Calculated properties

Crystal	Space group	System	Functional	Calculated E_g (direct) [eV]	experiment
InGaN2	P3m1	-	HSE06@PBE	1.277	In0.5Ga0.5N (alloy, wurtzite, P63mc): band gap 1.75 eV (film, 295 K, optical absorption)
Si3N4	No. 227	lattice parameters set to Ge3N4 values	DFT-PBE	2.658	unstrained Si3N4 (c (cubic), Fd-3m): band gap 4.8 eV
CdZn3Se4	No. 156	lattice parameters set to CdZn3S4 values	TASK	2.661	CdZn3Se4 (alloy, F-43m): band gap 2.46 eV (film, 15 K, photoluminescence)
21R-SiC	R3m	+2% biaxial strain in the (0001) plane	RPBE	2.968	unstrained SiC (3C, F-43m): smallest direct gap 6.0 eV (298 K)
Hf2ZrGeO8	Cm	on the lattice of Hf2TiGeO8	PBE0	6.784	-
thenardite (Na2SO4)	-	+4.5% equibiaxial strain in (001), other strain components zero	DFT-PBEsol	4.730	-
Cs4HfPbCl12	No. 166	-	HSE06@PBE	2.870	-
delafossite CuAlO2	No. 166	-	DFT-PBEsol	0.972	-
Sr2AlNbO6	P4/mmm	-	PBE0@PBE	3.783	-
MgZn3O4	P3m1	+0.8% biaxial strain in the (0001) plane	HSE06@PBE	2.989	MgZn3O4 (alloy, P63mc): band gap 3.83 eV (film, optical absorption)
Li3TaNb2O9	No. 8	-	HSE06@PBE	5.205	-
LaSO	Cmce	+0.75% uniaxial strain along [100]	r2SCAN0	4.088	-